compound; symmetry; system; experimental value; method; remark; result
SnO2; P3121; -; SnO2 (rutile, P42/mnm): band gap = 3.7 eV; PBEsol; -; calculated smallest direct gap 1.735 eV
Sc5Ni4Si6; Immm; -; -; PBE; -; volume 15.4 Å³ per atom
CsCl-type ZrZn; -; -; volume = 18.56 Å³/atom (diffraction); optB88-vdW; -; volume 18.3 Å³ per atom
SnSi2CGe2; I-4m2; +1.6% (001) biaxial strain, out-of-plane dimension fixed; -; rev-vdW-DF2; -; calculated band gap 0.00 eV
WTiIr2Co4; Amm2; -; -; PBEsol; -; volume 12.3 Å³ per atom
Pb3SnTi2O9; Cm; +1% uniaxial strain along [010]; -; BLYP; doubtful: the cell may not be fully relaxed; hole mass (harmonic mean over directions) 0.635 m_e
Mo6C5; C2/m; -; -; LDA; -; volume 10.9 Å³ per atom
VPtNi; Imm2; -3.6% biaxial strain in the (010) plane; -; rSCAN; -; "density of states within about 0.2 eV of the Fermi level 0.736 states/eV per atom; mean Fermi velocity 4.138 10⁵ m/s"
ZrTiO4; P2/c; -1.2% biaxial strain in the (001) plane; -; PBEsol; -; "longest distance from Zr to its first shell of neighbours 2.120 Å; strain normal to the (001) plane 1.826 %"
Sc3InAl2N6; C2; -; -; PET-MAD-S 1.6 (machine-learned potential); -; volume 10.5 Å³ per atom
HfTi3; P4/mmm; +4.5% shear strain between [110] and [001]; -; PET-OMAD-S (machine-learned potential); -; "energy relative to the unstrained cell 5.146 meV/atom; shear stress 2.072 GPa"
RbBi2; Fd-3m; +2% (001) biaxial strain, out-of-plane dimension fixed; -; revTPSS; doubtful: the k-mesh, or the interpolation on it, may be too coarse; density of states within about 0.2 eV of the Fermi level 0.661 states/eV per atom